Computed values

| Formula | Symmetry | Method | a-axis lattice constant [angstrom] | Unit-cell parameter b [angstrom] | Cell parameter along the c axis [angstrom] | measured |
|---|---|---|---|---|---|---|
| MoBr3 (molybdenum(III) bromide) | Pmmn, #59 | r2SCAN+rVV10 | 6.129 | 11.39 | 6.584 | a = 6.06, b = 11.423, c = 6.595 Å (diffraction, on the paper's own axes) |